First-principles data

| formula | symmetry | system | method | remark | top optical phonon [cm⁻¹] | experimental value |
|---|---|---|---|---|---|---|
| NbTaSb$_{2}$O$_{10}$ | Pm | - | PET-MAD-S 1.6 (machine-learned potential) | without LO-TO splitting | 984 | - |
| Cu3Au-type InPt$_{3}$ | - | - | r2SCAN | without LO-TO splitting | 182 | - |
| MnCoSb6 | C2/m | - | PET-OMat-S (machine-learned potential) | without LO-TO splitting | 259 | - |
| half-Heusler BiPtY | - | -1% uniaxial strain along [111] | PBE | without LO-TO splitting | 157 | - |
| NbSnO4 | P2/c | - | MACE-MPA-0 (machine-learned potential) | without LO-TO splitting | 655 | - |
| trigonal Te | P3121 | at 6 GPa | LDA | without LO-TO splitting | 130 | Te (P3221) at ambient pressure: highest zone-centre phonon = 141 cm⁻¹ (Raman at room temperature) |
| SnO | - | atomically thin sheet, +2.4% uniaxial strain along a shortest lattice vector | PET-OMAD-S (machine-learned potential) | without LO-TO splitting | 468 | - |
| Ge$_{3}$Si | P-4m2 | +0.75% uniaxial strain along [100] | GFN1-xTB (tight binding) | without LO-TO splitting | 319 | - |
| BiSbCl$_{3}$I$_{3}$ | P3 | - | PBE+D3(BJ) | without LO-TO splitting | 205 | - |
| Pd$_{3}$Ag$_{3}$Au$_{2}$ | P4mm | - | EAM (force field) | without LO-TO splitting | 182 | - |
| Ru$_{2}$Pd$_{2}$GeSi | P-6m2 | - | PBEsol | without LO-TO splitting | 320 | - |
| Re$_{2}$AuCuO$_{8}$ | I-4 | - | MACE-MPA-0+D3(BJ) (machine-learned potential) | without LO-TO splitting | 928 | - |